Simulation summary

When orthorhombic GeS is calculated with rVV10, the a-axis length is 10.80 angstrom, the b is 3.721 angstrom and the c lattice constant is 4.430 angstrom. In experiments on GeS (Pnma), a = 10.47, b = 3.64, c = 4.3 Å (295 K, on the paper's own axes). We ran r²SCAN on InGaSb2 in #26 and found that its a-axis length is 4.458 angstrom, its b is 7.754 angstrom and its c lattice constant is 7.371 angstrom. We ran r²SCAN on Fe substituting for V in MgV2O4 in I41/amd (1 in 8) and found that its a-axis length is 5.903 angstrom, its c lattice constant is 8.500 angstrom, its ⟨d⟩ from the doped site to its 6 NNs is 2.046 angstrom and its relative change in volume per atom is 0.650 %. When Sb_As (site 4 of 6) in BaAs2 in #7 (1-in-24 replacement) is calculated with r²SCAN, the a-axis length is 6.631 angstrom, the b is 12.84 angstrom, the c lattice constant is 8.165 angstrom, the ⟨d⟩ from the doped site to its 2 NNs is 2.634 angstrom and the relative change in volume per atom is 1.242 %. We ran r²SCAN on Ag_Au in Ni2AuSe3 in #164 (1-in-6 replacement) and found that its a-axis length is 7.023 angstrom, its c lattice constant is 5.056 angstrom, its ⟨d⟩ from the doped site to its 6 NNs is 2.812 angstrom and its relative change in volume per atom is 0.400 %. When Li_Cd in Mg2CdZn2O5 in #119 (1-in-5 replacement) is calculated with r²SCAN, the a-axis length is 3.261 angstrom, the c lattice constant is 23.31 angstrom, the ⟨d⟩ from the doped site to its 4 NNs is 2.033 angstrom and the relative change in volume per atom is -1.631 %. We ran GGA-PBEsol on Mn substituting for Mo in VMoO5 in P4/n (1 in 4) and found that its a-axis length is 6.643 angstrom, its c lattice constant is 4.270 angstrom, its ⟨d⟩ from the doped site to its 4 NNs is 1.776 angstrom and its relative change in volume per atom is -1.844 %. We ran r²SCAN on Ga_Ge in HfGeS in #129 (1-in-8 replacement) and found that its a-axis length is 3.608 angstrom, its c lattice constant is 7.987 angstrom, its ⟨d⟩ from the doped site to its 8 NNs is 2.685 angstrom and its relative change in volume per atom is -0.261 %.